Simulation summary

With optB86b-vdW, we obtain for CdSbAs [P3m1] a density of states within about 0.2 eV of the Fermi energy of 0.389 states/eV per atom and a Fermi-surface average of v$_{F}$ of 8.054 10⁵ m/s.
Calculations on In$_{3}$AlP$_{3}$As [Cm] (cell parameters taken from In$_{3}$AlP$_{3}$Sb) with r2SCAN yield a calculated band gap of 0.9 eV.
With vdW-DF2, we obtain for PbSb$_{2}$O$_{6}$ (lead metaantimonate) [C2/m] a V/N of 16 Å^3/atom. In the lab, PbSb2O6 (P-31m) shows a volume of 14.54 Å³/atom (diffraction).
Calculations on Ti$_{3}$VC$_{2}$Sn$_{2}$ [P3m1] with MS1 (remark: doubtful: it includes the strain energy of another functional's geometry) yield an E$_{f}$ of -0.7 eV per atom.
With HSE12, we obtain for RuRhP [F-43m] a V/N of 14 Å^3/atom.
Calculations on Ta$_{4}$C [I4$_{1}$/amd] with optB88-vdW yield a density of states within about 0.2 eV of the Fermi energy of 0.549 states/eV per atom.
With RPA@r2SCAN, we obtain for ScAl$_{2}$ [P6/mmm] an E$_{f}$ of -0.5 eV per atom. Experimentally, ScAl2 (Fd-3m) has a formation enthalpy of -141.6 kJ/mol (reaction calorimetry).
Calculations on LaHCl$_{2}$ [R3m] with PBEsol+D3 (remark: without LO-TO splitting) yield a highest Γ-point phonon frequency of 1145 cm^-1.
With HSE06, we obtain for Sr2BiO2 [I4/mmm] a V/N of 24 Å^3/atom.
With MACE-MPA-0 (machine-learned potential), we obtain for Y$_{2}$LuAlO [P4/mmm] a highest Γ-point phonon frequency of the simulation cell of 361.3 cm^-1.
Calculations on Mg4HfGe3O12 [P-1] with MACE-MPA-0 (machine-learned potential) yield a V/N of 10 Å^3/atom.
Calculations on LaAg$_{2}$HgSi [I4mm] with HSE06 yield a calculated band gap of 0.0 eV.